According to r2SCAN+rVV10, Bi2SiSe5 in P21/c has a volume of 29.4 Å³ per atom.
At the r2SCAN+rVV10 level, Fe2ScSbS5 in P21 shows a volume of 20.3 Å³ per atom.
According to r2SCAN+U+rVV10, TiTaF7 in I4mm has a volume of 13.7 Å³ per atom.
At the DFT-r2SCAN level, Sr5Sn2Ge in I4/m shows a volume of 35.5 Å³ per atom.
At the r2SCAN+U level, Cu2Co3O5 in R3m shows a volume of 10.2 Å³ per atom.
At the r2SCAN+U+rVV10 level, YBiCo2Se5 in P21/m shows a volume of 24.8 Å³ per atom.
At the DFT-r2SCAN level, Ba3YN3 in P1 shows a volume of 27.1 Å³ per atom.
At the DFT-r2SCAN level, LaTa2NbN6 in C2/m shows a volume of 14.9 Å³ per atom.
At the DFT-r2SCAN level, hexagonal FeSe in P63/mmc shows a volume of 17.7 Å³ per atom. As measured, it has a volume of 17.06 Å³/atom (diffraction).
At the r2SCAN+rVV10 level, BiGeTe3 in P-31c shows a volume of 33.9 Å³ per atom.
According to HSE06+D3, YTaF8 in P-1 has a volume of 12.8 Å³ per atom.
At the r2SCAN+U level, CuVF4 in P21/c shows a volume of 11.8 Å³ per atom.
According to r2SCAN+rVV10, Ta2NO7 in P-1 has a volume of 13.3 Å³ per atom.
At the DFT-r2SCAN level, K2Cu4NiCoS5 in I-4m2 shows a volume of 17.6 Å³ per atom.
According to DFT-r2SCAN, InGe in P-1 has a volume of 25.4 Å³ per atom.
According to DFT-r2SCAN, HfVZn2 in P-4m2 has a volume of 15.6 Å³ per atom.